Sc₄TiN₅ (I4/mmm), double counting: fixed, bands: r2scan, kelvin: 600, wavelength: 633 by r²SCAN+DMFT at 600 K with no U on the anions and a fixed double counting → paramagnetic gap from the DMFT optics calculation 0.0 eV, 633 nm optical reflectivity within DMFT 22 %, α_DMFT(λ = 633 nm) 10.9 per μm, ratio of DMFT to DFT optical spectral weight up to 0.5 eV 92 %, DMFT-calculated solar-weighted absorptance of the optically smooth metal 65 %, visible light transmittance of a 10 nm metal film (DMFT) 59.2 %
MAB phase Mn₂AlB₂ (Cmmm), double counting: fixed, kelvin: 600, wavelength: 532 by r²SCAN+DMFT at 600 K with a fixed double counting → paramagnetic gap from the DMFT optics calculation 0.0 eV, 532 nm optical reflectivity within DMFT 41 %, α_DMFT(λ = 532 nm) 50.2 per μm, ratio of DMFT to DFT optical spectral weight up to 0.5 eV 89 %, DMFT-calculated solar-weighted absorptance of the optically smooth metal 51 %, visible light transmittance of a 10 nm metal film (DMFT) 33 %; vs experimental value: Mn2AlB2 (Cmmm): band gap 0 eV (metallic, no gap)
TiTaN (P4/nmm), double counting: following, bands: r2scan, kelvin: 600, wavelength: 5000 by r²SCAN+DMFT at 600 K with no U on the anions → paramagnetic gap from the DMFT optics calculation 0.0 eV, 5000 nm optical reflectivity within DMFT 89 %, α_DMFT(λ = 5000 nm) 35.6 per μm, ratio of DMFT to DFT optical spectral weight up to 0.5 eV 95 %, solar-weighted absorptance of a smooth, flat surface from dynamical mean-field theory 39.5 %, visible light transmittance of a 10 nm metal film (DMFT) 27 %
Fe₃Co (P4/mmm), double counting: fixed, kelvin: 600, wavelength: 250 by r²SCAN+DMFT at 600 K with a fixed double counting → paramagnetic gap from the DMFT optics calculation 0.0 eV, 250 nm optical reflectivity within DMFT 49 %, α_DMFT(λ = 250 nm) 120.7 per μm, ratio of DMFT to DFT optical spectral weight up to 0.5 eV 61 %, DMFT-calculated solar-weighted absorptance of the optically smooth metal 28 %, visible light transmittance of a 10 nm metal film (DMFT) 18 %
YIr2O6 (P-31m), double counting: following, bands: r2scan, kelvin: 600, wavelength: 633 by r²SCAN+DMFT at 600 K with a U on the anions (remark: as a metal, which may be false) → paramagnetic gap from the DMFT optics calculation 0.0 eV, 633 nm optical reflectivity within DMFT 6 %, α_DMFT(λ = 633 nm) 3.5 per μm, ratio of DMFT to DFT optical spectral weight up to 0.5 eV 85 %, DMFT-calculated solar-weighted absorptance of the optically smooth metal 82 %, visible light transmittance of a 10 nm metal film (DMFT) 94 %
CuNi₃O₆ (P1̄), double counting: fixed, bands: r2scan, kelvin: 600, wavelength: 5000 by r²SCAN+DMFT at 600 K with no U on the anions and a fixed double counting → paramagnetic gap from the DMFT optics calculation 0.0 eV, 5000 nm optical reflectivity within DMFT 70 %, α_DMFT(λ = 5000 nm) 14.0 per μm, ratio of DMFT to DFT optical spectral weight up to 0.5 eV 86 %, DMFT-calculated solar-weighted absorptance of the optically smooth metal 57 %, visible light transmittance of a 10 nm metal film (DMFT) 36 %
Co₃In₂O₈ (C2/m), double counting: following, bands: r2scan, kelvin: 600, wavelength: 5000 by r²SCAN+DMFT at 600 K with no U on the anions → paramagnetic gap from the DMFT optics calculation 0.0 eV, 5000 nm optical reflectivity within DMFT 55 %, DMFT-calculated solar-weighted absorptance of the optically smooth metal 75.8 %, visible light transmittance of a 10 nm metal film (DMFT) 61 %
Zr2Fe3Si (P63/mmc), j: 1.1, double counting: fixed, bands: r2scan, kelvin: 600, wavelength: 5000 by r²SCAN+DMFT at 600 K with J = 1.1 eV and a fixed double counting → paramagnetic gap from the DMFT optics calculation 0.0 eV, 5000 nm optical reflectivity within DMFT 83 %, α_DMFT(λ = 5000 nm) 26.8 per μm, ratio of DMFT to DFT optical spectral weight up to 0.5 eV 82 %, DMFT-calculated solar-weighted absorptance of the optically smooth metal 36.5 %, visible light transmittance of a 10 nm metal film (DMFT) 17 %
Fe2TiAl (Fm-3m), double counting: fixed, kelvin: 600, wavelength: 532 by r²SCAN+DMFT at 600 K with a fixed double counting → paramagnetic gap from the DMFT optics calculation 0.0 eV, 532 nm optical reflectivity within DMFT 53 %, α_DMFT(λ = 532 nm) 70.7 per μm, ratio of DMFT to DFT optical spectral weight up to 0.5 eV 75 %, DMFT-calculated solar-weighted absorptance of the optically smooth metal 44 %, visible light transmittance of a 10 nm metal film (DMFT) 17 %
orthorhombic CaMnO₃, double counting: following, kelvin: 600, wavelength: 248 by r²SCAN+DMFT at 600 K with no U on the anions → paramagnetic gap from the DMFT optics calculation 1.3 eV; vs experimental value: CaMnO3 (Pnma): optical gap 1.55 eV (at room temperature, from the onset of optical conductivity)
MgTi₄N₅ (C2/m), double counting: following, bands: r2scan, kelvin: 600, wavelength: 5000 by r²SCAN+DMFT at 600 K with no U on the anions → paramagnetic gap from the DMFT optics calculation 0.0 eV, 5000 nm optical reflectivity within DMFT 94 %, α_DMFT(λ = 5000 nm) 44.3 per μm, ratio of DMFT to DFT optical spectral weight up to 0.5 eV 92 %, solar-weighted absorptance of a smooth, flat surface from dynamical mean-field theory 44.8 %, visible light transmittance of a 10 nm metal film (DMFT) 74 %
ScTi₃N₄ (R3̄m), double counting: following, bands: r2scan, kelvin: 600, wavelength: 5000 by r²SCAN+DMFT at 600 K with no U on the anions → paramagnetic gap from the DMFT optics calculation 0.0 eV, 5000 nm optical reflectivity within DMFT 95 %, α_DMFT(λ = 5000 nm) 54.6 per μm, ratio of DMFT to DFT optical spectral weight up to 0.5 eV 99 %, solar-weighted absorptance of a smooth, flat surface from dynamical mean-field theory 34.1 %, visible light transmittance of a 10 nm metal film (DMFT) 75 %
L12 Mn₃Ge, double counting: fixed, bands: r2scan, kelvin: 600, wavelength: 5000 by r²SCAN+DMFT at 600 K with a fixed double counting → paramagnetic gap from the DMFT optics calculation 0.0 eV, 5000 nm optical reflectivity within DMFT 80 %, α_DMFT(λ = 5000 nm) 22.9 per μm, ratio of DMFT to DFT optical spectral weight up to 0.5 eV 40 %, solar-weighted absorptance of a smooth, flat surface from dynamical mean-field theory 40.5 %, visible light transmittance of a 10 nm metal film (DMFT) 21 %; vs experimental value: Mn3Ge (phase not stated): band gap 0 eV (a metal, no gap)
LiTi₃N₂ (P6₃/mmc), double counting: following, bands: r2scan, kelvin: 600, wavelength: 633 by r²SCAN+DMFT at 600 K with no U on the anions → paramagnetic gap from the DMFT optics calculation 0.0 eV, 633 nm optical reflectivity within DMFT 56 %, α_DMFT(λ = 633 nm) 65.1 per μm, ratio of DMFT to DFT optical spectral weight up to 0.5 eV 100 %, DMFT-calculated solar-weighted absorptance of the optically smooth metal 41 %, DMFT luminous transmittance of a 10 nm thick film 27.9 %
FeAlSi (P4mm), double counting: fixed, bands: r2scan, kelvin: 600, wavelength: 5000 by r²SCAN+DMFT at 600 K with a fixed double counting → paramagnetic gap from the DMFT optics calculation 0.0 eV, 5000 nm optical reflectivity within DMFT 94 %, solar-weighted absorptance of a smooth, flat surface from dynamical mean-field theory 54.1 %
Fe4B (Pm-3m), double counting: fixed, bands: r2scan, kelvin: 600, wavelength: 5000 by r²SCAN+DMFT at 600 K with a fixed double counting → paramagnetic gap from the DMFT optics calculation 0.0 eV, 5000 nm optical reflectivity within DMFT 83 %, α_DMFT(λ = 5000 nm) 27.1 per μm, ratio of DMFT to DFT optical spectral weight up to 0.5 eV 50 %, solar-weighted absorptance of a smooth, flat surface from dynamical mean-field theory 38.1 %, visible light transmittance of a 10 nm metal film (DMFT) 24 %
orthorhombic LaFeO3 (Pnma), j: 1.3, double counting: following, bands: pbesol, kelvin: 600, wavelength: 633 by PBEsol+DMFT at 600 K with J = 1.3 eV and no U on the anions → paramagnetic gap from the DMFT optics calculation 2.8 eV, 633 nm optical reflectivity within DMFT 14 %, α_DMFT(λ = 633 nm) 0.0 per μm, threshold energy hν for an absorption coefficient of 5 per μm (insulator, DMFT) 4.4 eV, fraction of incident solar energy absorbed by the 200 nm insulating layer in DMFT 1 %
Hf₂TiN₃ (P3̄m1), double counting: following, bands: r2scan, kelvin: 600, wavelength: 5000 by r²SCAN+DMFT at 600 K with no U on the anions → paramagnetic gap from the DMFT optics calculation 0.0 eV, 5000 nm optical reflectivity within DMFT 97 %, α_DMFT(λ = 5000 nm) 72.2 per μm, ratio of DMFT to DFT optical spectral weight up to 0.5 eV 101 %, solar-weighted absorptance of a smooth, flat surface from dynamical mean-field theory 18.6 %, visible light transmittance of a 10 nm metal film (DMFT) 57 %